Computed values

ScInS3 [Cmc21] / r2SCAN+D3(BJ) / lattice constant a 3.869 Å / length of lattice vector b 18.99 Å / c 6.326 Å / ρ_calc 3.659 g/cm^3 / mean NN distance 2.470 Å
C8H6N2O2Te4 [No. 2] / PBEsol+D3(BJ) (remark: doubtful: it includes the strain energy of another functional's geometry) / E_form 0.03 eV/atom
C6N4 [P21/c], at 4 GPa / HSE06+D3 / lattice constant a 6.517 Å / length of lattice vector b 5.720 Å / c 8.950 Å / ρ_calc 1.678 g/cm^3 / mean NN distance 1.190 Å / minimum first-shell coordination distance d_min of N 1.150 Å [experiment: C6N4 (P21/c): b = 6.21 Å (295 K, X-ray diffraction, on the paper's own axes)]
Pb3MoO6 [No. 12], -3% biaxial strain in the (001) plane, other dimensions held / WC / CBM effective mass 0.59 m₀
rhombohedral LaFeO3, +1% uniaxial strain along [11-20] / DFT-r2SCAN (remark: doubtful: the cells may differ in a second way, such as a distortion that only some of them made, so their differences needn't come from the stated change) / DOS within ~0.2 eV of EF 0.155 states/eV per atom / spin polarization near EF -19.36 % / total energy per atom referenced to zero strain -0.373 meV per atom
CuNbMo14 [No. 65] / DFT-r2SCAN / DOS within ~0.4 eV of EF 0.625 states/eV per atom
Ti7Co [No. 229] / HISS / volume per atom 16.0 Å³/atom
KLiTlBi [No. 160] / PBEsol+D3(BJ) (remark: doubtful: it relaxed to a cell whose proportions differ from the given one's by over 8%) / arithmetic mean of the Voigt and Reuss shear moduli 9.73 GPa / modulus of elasticity (Hill average) 25.37 GPa / C11 40.63 GPa / C12 18.85 GPa / C13 16.97 GPa / C33 20.89 GPa
RuCoIr6 [No. 123], at 5 GPa / DFT (LDA) / calculated E_gap 0.00 eV
SiC [No. 115], -0.5% biaxial strain in the (001) plane / BLYP / calculated E_gap 0.00 eV [experiment: unstrained SiC (4H): band gap = 3.2 eV (approximate value)]
SnV2S6 [No. 12], spins ferromagnetic / r2SCAN+D3(BJ) / magnetic moment 0.22 μB/atom
ScCo2 [Fd-3m] / DFT-PBEsol / DOS within ~0.2 eV of EF 1.284 states/eV per atom / spin polarization near EF -26.65 % / arithmetic mean of the Voigt and Reuss shear moduli 61.74 GPa / modulus of elasticity (Hill average) 151.5 GPa / C11 160.4 GPa / C12 58.44 GPa
Sn4GeSiC2 [Pm], at 2 GPa / vdW-DF2 / DOS within ~0.2 eV of EF 0.191 states/eV per atom
TiTa2Mo6 [No. 162] / SevenNet-0 (machine-learned potential) / bulk modulus B0 226 GPa
TiTa2NiSi4 [Pmm2], at 6 GPa / DFT-HSE06 / calculated E_gap 0.00 eV
C54 TiGe2 [Fddd], +3% uniaxial strain along [100] / DFT (LDA) / calculated E_gap 0.00 eV [experiment: unstrained TiGe2 (Fddd): band gap = 0 eV (metallic, no gap)]
Sc3TiPd4 [No. 139] / TPSS / DOS within ~0.2 eV of EF 0.949 states/eV per atom
InSeBr [No. 186] / r2SCAN+D3(BJ) / volume per atom 28.4 Å³/atom
TiSnS2Se2 [P-3m1], on the lattice of TiPtS2Se2 / vdW-DF-cx / DOS within ~0.4 eV of EF 0.259 states/eV per atom
RuPd3Ir2Si3 [No. 38], on the lattice of RuPd3Ni2Si3 / DFT-r2SCAN / calculated E_gap 0.00 eV
LaRu2FeO6 [No. 146], -2.4% biaxial strain in the (0001) plane / DFT-r2SCAN / magnetic moment 0.70 μB/atom
HfZr5Se6 [No. 189] / DFT-PBEsol / E_form -1.05 eV/atom
Nb3Ru [No. 63], +3% biaxial strain in the (001) plane / PET-OMAD-S (machine-learned potential) / total energy per atom referenced to zero strain 22.16 meV per atom / mean in-plane stress (negative in compression) 7.075 GPa
CuPt-ordered InGaAs2 [R3m] / DFT-r2SCAN / ρ_calc 5.417 g/cm^3 / mean NN distance 2.503 Å / lattice constant a 4.164 Å / c 20.48 Å / d_min(Ga–any atom) 2.448 Å
Rh4NiCu [No. 156], -2.4% uniaxial strain along [0001] / WC / DOS within ~0.2 eV of EF 1.502 states/eV per atom / spin polarization near EF -1.98 % / maximum local spin moment 0.691 Bohr magnetons
InSe [No. 139] / DFT-r2SCAN / volume per atom 25.1 Å³/atom
MoFeIr2 [P4/mmm], +2.4% uniaxial strain along [001], other dimensions held / r2SCAN+SOC / DOS within ~0.2 eV of EF 0.671 states/eV per atom / average Fermi velocity 4.039 10⁵ m/s / total energy per atom referenced to zero strain 12.88 meV per atom / applied uniaxial stress (σ > 0 for tension) 12.37 GPa
Ba2SrAl2SnSe9 [No. 164] / DFT-r2SCAN / DOS within ~0.4 eV of EF 0.542 states/eV per atom
B2 IrAl, +1.5% uniaxial strain along [001] / MS2 (remark: doubtful) / average Fermi velocity 4.122 10⁵ m/s
PtSi2 [No. 12] / MS-B86bl / DOS within ~0.2 eV of EF 0.197 states/eV per atom
Cs2KNiF6 [No. 225] / AM05+SOC / DOS within ~0.2 eV of EF 0.537 states/eV per atom / maximum local spin moment 0.759 Bohr magnetons / maximum absolute local orbital moment 0.058 Bohr magnetons
BiSe2 [No. 12], -2.4% uniaxial strain along [010] / rev-vdW-DF2 / volume per atom 27.4 Å³/atom